First-principles data

CsVO2 (Cmce)
functional: PBE+U
lattice parameter a: 6.186 Å
unit-cell parameter b: 13.17 Å
c-axis length: 8.473 Å

CaPd2P2 (I4/mmm), +1% biaxial strain in the (001) plane
functional: PET-OMat-S (machine-learned potential)
V/N: 17 Å³ per atom

ZrTiCoSi2 (I-4m2)
functional: PET-OMat-S (machine-learned potential)
E_f: -0.7 eV per atom

FeMoPSb (P3m1)
functional: MACE-MPA-0 (machine-learned potential)
bulk modulus B0: 119 GPa

pyrochlore La2Ti2O7 (Fd-3m), -3% uniaxial strain along [110]
functional: PBE
strain energy: 9.144 meV per atom
stress along the uniaxial loading direction (positive for tension): -7.460 GPa

cubic Cs3Sb (Fm-3m), +1.2% uniaxial strain along [110]
functional: RPBE
theoretical smallest valence-to-conduction band gap at the same k-point: 1.463 eV
experimental value: unstrained Cs3Sb (alloy, Fd-3m): band gap = 1.6 eV (300 K)

ordered Si0.5Ge0.25Sn0.25 (P3m1), at 1 GPa
functional: LDA+SOC
V/N: 23 Å³ per atom

TiWAl6 (P4/mmm)
functional: PBEsol
bulk modulus B0: 132 GPa